Computed values

Within GW (G₀W₀@PBE), NaLiS2 in P63/mmc (+3% biaxial strain in the (0001) plane) is found to have a computed smallest direct gap of 2.769 eV.

InNbC$_2$ (indium niobium carbide) in P6$_3$mc was studied in RPBE, where its computed smallest direct gap equals 1.318 eV.

Within PBE0@PBE, ordered Mg$_{0.5}$Zn$_{0.5}$O in P3m1 is found to have a computed smallest direct gap of 4.885 eV. When Mg0.5Zn0.5O (alloy, P63mc) is measured, the band gap is 4.5 eV (film).

Sc$_2$AlN$_3$ (scandium aluminum nitride) in P-3m1 was studied in GGA-PBE, where its computed smallest direct gap equals 1.845 eV.

YScSi$_2$O$_7$ in C2 (biaxially strained by +3% in the (010) plane) was studied in PBE0, where its computed smallest direct gap equals 7.469 eV.

Within HSE06@PBE, Cd$_2$SnZnO$_4$ (cadmium tin zinc oxide) in Pmm2 (uniaxially strained by -1% along [001]) is found to have a computed smallest direct gap of 2.370 eV.

Within PBE0@PBE, ordered MgS$_{0.5}$Se$_{0.5}$ in P-4m2 (uniaxially strained by -1% along [110]) is found to have a computed smallest direct gap of 4.474 eV.

InGa3Se4 in P3m1 was studied in PBE+D3(BJ), where its computed smallest direct gap equals 0.600 eV.

monoclinic ZrO$_2$ in P2$_1$/c (pressure: 16 GPa) was studied in GLLB-SC, where its computed smallest direct gap equals 7.409 eV. In experiments on ZrO2 (monoclinic, P21/c) at ambient pressure, the smallest direct gap is 5.3 eV (electron energy loss spectroscopy).

Within GGA-PBE, SrHfO$_2$ (strontium hafnium oxide) in R3m is found to have a computed smallest direct gap of 0.632 eV.

ZnCdTe2 in P-4m2 (+3.6% biaxial strain in the (001) plane) was studied in PBE0, where its computed smallest direct gap equals 2.443 eV.

Al6MoO12 in R-3 was studied in LDA, where its computed smallest direct gap equals 2.481 eV.

Within HSE06@PBE, ordered InSe$_{0.5}$S$_{0.5}$ in Pmn2$_1$ is found to have a computed smallest direct gap of 2.222 eV.

vacancy-ordered double perovskite Cs2TeCl6 in Fm-3m (+1% biaxial strain in the (001) plane) was studied in r²SCAN, where its computed smallest direct gap equals 3.085 eV.

Within PBE+D3(BJ), ZrSn$_4$S$_8$Se$_2$ in P3m1 ((0001)-plane biaxial strain: +1.5%, cell clamped out of plane) is found to have a computed smallest direct gap of 1.125 eV.

Na2LiSc3S6 in P2/m (at 10 GPa) was studied in TASK, where its computed smallest direct gap equals 0.456 eV.

S in P3$_2$21 was studied in GGA-PBE, where its computed smallest direct gap equals 2.006 eV.

rhombohedral BaTiO$_3$ in R3m (biaxially strained by +2% in the (0001) plane) was studied in PBE0, where its computed smallest direct gap equals 5.399 eV. In experiments on unstrained BaTiO3 (P4mm), the smallest direct gap is 3.05 eV (298 K, optical absorption).

Within PBE0@PBE, Ba$_2$BiTaO$_6$ (barium bismuth tantalum oxide) in Pmm2 (lattice fixed to that of Pb$_2$BiTaO$_6$) is found to have a computed smallest direct gap of 4.004 eV. In experiments on Ba2BiTaO6 (R-3), the band gap is 3.2 eV (film, 40 nm, optical absorption).

AlN (aluminum nitride) in F-43m (biaxially strained by +0.8% in the (001) plane) was studied in HSE, where its computed smallest direct gap equals 5.382 eV. Measurements on AlN (F-43m) find a smallest direct gap of 5.93 eV (film, spectroscopic ellipsometry).

A sheet of AuBr was studied in GGA-PBEsol, where its computed smallest direct gap equals 1.994 eV.

SiO2 in P6222 was studied in PBE+D3(BJ), where its computed smallest direct gap equals 5.692 eV. When SiO2 (P42/mnm) is measured, the optical gap is 8.75 eV (single crystal, 290 K, optical absorption threshold).

GeCO$_4$ in C2 was studied in RPBE, where its computed smallest direct gap equals 2.625 eV.

WSTe in R3m was studied in r2SCAN+rVV10, where its computed smallest direct gap equals 1.629 eV.